Simulation summary

[DFT (LDA)] ordered In0.25Ga0.75Sb in I-42m: atomic volume = 29.5 Å^3/atom
[PET-OMat-S (machine-learned potential)] TaCr2Mn in F-43m, under biaxial strain of +1.2% in the (111) plane: atomic volume = 13.1 Å^3/atom
[vdW-DF2] ordered Al0.25Ga0.75O in P1: atomic volume = 16.5 Å^3/atom
[DFT-PBEsol] HSe in P-1: atomic volume = 17.6 Å^3/atom
[rVV10] tetraarsenic triselenide (As4Se3) in R-3m, at p = 3 GPa: atomic volume = 22.6 Å^3/atom
[DFT-PBEsol] MgBiSe2Br in C2/m: atomic volume = 25.8 Å^3/atom
[DFT-r2SCAN] magnesium tetraphosphide (MgP4) in P21/c: atomic volume = 19.7 Å^3/atom [experiment: volume = 19.46 Å³/atom (diffraction)]
[DFT-r2SCAN] B19 VPt in Pmma, +0.8% uniaxial strain along [010]: atomic volume = 14.1 Å^3/atom [experiment: unstrained VPt (P4/mmm): volume = 14.08 Å³/atom (diffraction)]
[DFT-r2SCAN] BaHfTe3 in R-3c: atomic volume = 35.1 Å^3/atom
[rVV10] TiPt4Al3 in I4/mmm: atomic volume = 15.5 Å^3/atom
[vdW-DF2] Hf3Pd3Cu2AuIn3 in Imm2: atomic volume = 19.2 Å^3/atom
[DFT-r2SCAN] LiCuGa2Se2S2 in C2: atomic volume = 20.7 Å^3/atom
[DFT-PBEsol] Ta2V3 in Fmmm, at p = 8 GPa: atomic volume = 14.4 Å^3/atom
[DFT-HSE06] Sr2Ni2Si5Ge in Amm2, at p = 6 GPa: atomic volume = 16.3 Å^3/atom
[WC] ZrTiAg2In2 in P-4m2: atomic volume = 21.4 Å^3/atom
[EAM (force field)] CoPt2Ni in P2/m, under biaxial strain of +2.4% in the (001) plane: atomic volume = 13.1 Å^3/atom
[PET-OMat-S (machine-learned potential)] ZnGeAs2 in R3m: atomic volume = 23.8 Å^3/atom [experiment: ZnGeAs2 (I-42d): volume = 22.40 Å³/atom (diffraction)]
[DFT-HSE06] ZnH2CdO2Cl2 in P3m1: atomic volume = 14.4 Å^3/atom
[DFT-r2SCAN] CdHgS2 in P-4m2, at 2 GPa: atomic volume = 24.9 Å^3/atom
[PET-MAD-S 1.6 (machine-learned potential)] Zr3CuAl3Ge2 in P-62m: atomic volume = 17.1 Å^3/atom
[HISS] monoclinic copper germanium sulphide: atomic volume = 18.4 Å^3/atom
[DFT-r2SCAN] Ag2AlGaSe2Te2 in C2: atomic volume = 27.6 Å^3/atom
[TM] dizirconium silicide (Zr2Si) in I4/mcm: atomic volume = 19.1 Å^3/atom [experiment: volume = 19.39 Å³/atom (diffraction)]
[rVV10] CaAgSeCl in R-3m: atomic volume = 24.8 Å^3/atom